Simulation summary

When Na3POS3 [Cmc2_1] is calculated with derived from HSE06, and from the study of self-trapping (r2SCAN, with the carrier's self-interaction removed), with any spin-orbit correction, the calculated separation of the self-trapped hole level from the CBM (any SOC correction included in the gap) is 2.39 eV.

We ran r²SCAN on a (02-21)-oriented L11 CuNi surface [R-3m] and found that its surface energy σ is 2.11 J m⁻².

When the (110) surface of ZrNi4As2 [P42/mnm] is calculated with r2SCAN+rVV10, the surface energy σ is 1.93 J m⁻².

When the (110) surface of Sr2PdAl2 [Immm] is calculated with r²SCAN, the surface energy σ is 0.65 J m⁻².

When a (10-10)-oriented K2PtC6N6 surface [P-31m] is calculated with r2SCAN+rVV10, the surface energy σ is 0.18 J m⁻².

We ran r²SCAN on Ga5Ta6 [P6_3/mmc] and found that its elongation of the equilibrium crystal shape is 1, its flatness of the crystal's equilibrium form is 1.06, its area fraction of the dominant facet family in the Wulff shape is 45.2 %, its weighted surface energy γ̄ (Wulff shape) is 2.21 J m⁻², its ΔE_f (5 nm particle) is 0.032 eV atom⁻¹ and its Wulff shape sphericity Ψ is 0.96.

When AgTi8O12(SO4)7 [P1] is calculated with r²SCAN, the maximum magnetic moment on an individual atom is 0.84 μ_B and the saturation magnetization is 0.00 T.

When a (02-21)-oriented Ga2Fe3 surface [R-3m] is calculated with r²SCAN (remark: perhaps lowered by a distortion), the surface energy σ is 1.58 J m⁻².

Experimentally, NbBaO3 (Pm-3m) has a volume of 13.18 Å³/atom (diffraction). We ran r²SCAN on cubic perovskite NbBaO3 [Pm-3m] and found that its V/N is 13.8 A^3/atom.

When ErTi2Fe9 [R-3m] is calculated with r²SCAN, the D_calc is 7.68 g/cm^3, the energy above the lowest-energy combination of other phases is 3 meV per atom and the DOS at the Fermi level is 0.41 per eV per atom.

We ran r2SCAN0 on Sr7ZnZr8B16O48 [P1] (spin-paired calculation) and found that its formation energy per atom is -3.16 eV atom⁻¹.

When GaCr2C [P6_3/mmc] is calculated with r²SCAN, the E_surf for the lowest-energy termination of the most easily formed face is 1.87 J m⁻² and the WF of the most easily formed facet in its most stable termination is 4.50 eV.

When a (112)-oriented GaMg2BaSi surface [I4mm] is calculated with r²SCAN (remark: on the Si side of (112), next to Ba, Mg and Si), the H2 dissociated-state energy with the fragments next to each other (r2SCAN meta-GGA) is -1.19 eV.

We ran r²SCAN on a (02-21)-oriented Mg4Ca7SrO12 surface [P3m1] and found that its surface energy σ is 1.16 J m⁻².

When Au3Rh2Y3 [P-62m] is calculated with r²SCAN, the calculated E_g is 0.00 eV.

When weberite-type CrNiAg2F7 [Imma] is calculated with r2SCAN+U, the calculated minimum direct energy gap is 2.31 eV.

When Ti15VS32 [C2/m] is calculated with r2SCANh (remark: the magnetic order is undecided), the net spin moment is 0.02 μB/atom.

We ran r2SCAN+rVV10 on Sc3C [R-3m] and found that its maximum magnetic moment on an individual atom is 0.66 μ_B, its saturation magnetization is 0.00 T, its magnitude of the spin polarization at the Fermi level is 0.00 % and its magnetic energy difference ΔE = E_other − E_FM (lowest-energy other order) is -28 meV per magnetic atom.

We ran r²SCAN on OsTa2B2 [P4/mnc] and found that its shear modulus G is 181 GPa and its Young's modulus is 458 GPa.

We ran r²SCAN on a (02-27)-oriented beta-Al3Dy surface and found that its surface energy σ is 1.35 J m⁻².

When orthorhombic TaBiO4 is calculated with HSE06, the smallest vertical energy difference, up to 5 eV, between the electron band and the next band near the conduction band edge in HSE06 is 0.15 eV.

When Rb2MoO4 [C2/m] is calculated with r²SCAN, the shear modulus G is 10 GPa and the Young's modulus is 27 GPa.

When PbSeO3 [P2_1/m] is calculated with r²SCAN, the splitting between the lowest and next conduction bands at the conduction band minimum is 0.59 eV, the minimum VB1–VB2 splitting over states near the VBM is 0.20 eV, the smallest principal effective mass of holes is 1.20 mₑ, the effective hole mass m_h* along the direction of largest mass is 7.90 mₑ, the energy separation between the VBM and the opposite-spin valence band edge is 0.00 eV and the VB1–VB2 splitting at the VBM is 0.57 eV.

We ran r²SCAN on P as a dilute alloying solute in AlTi3C2 MAX phase and found that its E_sol(P_C) is -0.83 eV, its E_sol(P_C) at the solubility limit is 1.79 eV and its relaxation volume of P on the C site is 10.4 Å³.